First-principles data

DFT (PBEsol) gives a 2D form of S2Se4Sn3 (+2% uniaxial strain in its plane, at right angles to a shortest lattice vector, other dimensions held) an ionization energy of 6.25 eV.
DFT (LDA) gives tetragonal CuO2Zn (P-4m2, no. 115) a lattice parameter a of 3.172 Å, a unit cell dimension c of 8.782 Å, a theoretical density of 6.048 g/cm³, an average nearest-neighbor distance ⟨dNN⟩ of 1.923 Å, a minimum first-shell distance around O of 1.899 Å and a first-shell O bond distance (max.) of 1.950 Å.
PET-OMAD-S (machine-learned potential) gives trigonal AsGa2In3N6 (P3m1, no. 156) (remark: without LO-TO splitting) a highest optical phonon frequency at Γ of 670 cm^-1.
SevenNet-0 (machine-learned potential) gives trigonal CuO3Zn2 (P3m1, no. 156) (remark: without LO-TO splitting) a highest optical phonon frequency at Γ of 503 cm^-1.
vdW-DF-cx gives hexagonal NSc (P6_3/mmc, no. 194) (+3.38% shear strain between [0001] and [1-100]) a hole effective mass (harmonic mean over directions) of 0.332 m0, an energy relative to the unstrained structure of 6.238 meV per atom and a σ_shear of 4.465 GPa.
DFT (PBE) predicts that beta-BFe (-1.2% biaxial strain in the (100) plane) has a cell volume per atom of 7.9 Å^3/atom. As measured, unstrained BFe (Pnma) has a volume of 8.23 Å³/atom (300 K, diffraction).
MACE-MPA-0 (machine-learned potential) gives monoclinic NNbTa (Cm, no. 8) (+0.8% biaxial strain in the (001) plane) a cell volume per atom of 13.8 Å^3/atom.
DFT (LDA) gives hexagonal C3Mo2W (P-6m2, no. 187) a density of electronic states g(E) within roughly 0.2 eV on either side of the Fermi level of 0.193 states/eV per atom.
GFN1-xTB (tight binding) predicts that tetragonal AsB2N (P-4m2, no. 115) (-1.5% uniaxial strain along [001]) has a cell volume per atom of 9.5 Å^3/atom.
PBE+D3 predicts that CdZnTe2 (Pmn21) (-1% biaxial strain in the (001) plane) has a calculated electronic band gap of 1.07 eV.
DFT (PBE) predicts that rhombohedral ordered LiTa0.5Nb0.5O3 (R3, no. 146) (+1.5% biaxial strain in the (0001) plane) (remark: doubtful) has an average electron effective mass of 2.95 m0.
DFT (r2SCAN) predicts that rutile NbO2 (P42/mnm) (at 8 GPa) has a density of electronic states g(E) within roughly 0.2 eV on either side of the Fermi level of 0.425 states/eV per atom.
DFT (PBE) gives hexagonal Er3GaNiS7 (P6_3, no. 173) a formation energy of -1.75 eV/atom.
revPBE gives cubic Na (Im-3m, no. 229) a density of electronic states g(E) within roughly 0.2 eV on either side of the Fermi level of 0.452 states/eV per atom, a ⟨vF⟩ of 11.02 10⁵ m/s, a direction-averaged Drude plasma frequency of 6.040 eV and a mean ρ0 × λ over crystal directions of 14.56 10⁻¹⁶ Ω m². Experiment gives it a plasma energy of 5.71 eV (bcc, optical).
DFT (r2SCAN) predicts that Zr2CN (P4/mmm) (-2.4% biaxial strain in the (001) plane) has a density of electronic states g(E) within roughly 0.2 eV on either side of the Fermi level of 0.233 states/eV per atom and a ⟨vF⟩ of 8.597 10⁵ m/s.
PET-OMat-S (machine-learned potential) predicts that hexagonal Pt5Th (P6/mmm, no. 191) has a min. optical phonon freq. at Γ (imag. as negative) of 17.34 cm^-1.
GW (G0W0@PBE) predicts that trigonal CsF6HfRb (P3m1, no. 156) has a calculated electronic band gap of 10.72 eV.
rVV10 gives orthorhombic MoTi (Cmmm, no. 65) (at 12 GPa) a Fermi-level density of states of 1.096 states/eV per atom and a ⟨vF⟩ of 4.750 10⁵ m/s.
DFT (r2SCAN) predicts that 1T-TiSe2 (P-3m1) (remark: doubtful: it includes the strain energy of another functional's geometry) has a formation energy of -1.27 eV/atom.
DFT (r2SCAN) predicts that rhombohedral Br3CaHg (R3c, no. 161) has a formation energy of -1.50 eV/atom.
DFT (PBEsol) predicts that trigonal ordered Ge0.25Si0.75O2 (P312, no. 149) (P312 order with 38% unlike pairs) has a calculated electronic band gap of 4.19 eV.
DFT (PBEsol) gives tetragonal Bi2O2Se (I4/mmm, no. 139) (-0.75% uniaxial strain along [001]) a cell volume per atom of 18.7 Å^3/atom. Measurements on unstrained Bi2O2Se (I4/mmm) find a volume of 18.49 Å³/atom (diffraction).
DFT (PBEsol) predicts that mu-Co7Nb6 has a lattice parameter a of 4.808 Å, a unit cell dimension c of 25.68 Å, a theoretical density of 9.399 g/cm³, an average nearest-neighbor distance ⟨dNN⟩ of 2.502 Å, a minimum first-shell distance around Nb of 2.613 Å and a first-shell Nb bond distance (max.) of 3.083 Å.
EAM (force field) gives TiCu (P4/nmm) (-3% biaxial strain in the (001) plane) (remark: without LO-TO splitting) a highest optical phonon frequency at Γ of 279 cm^-1.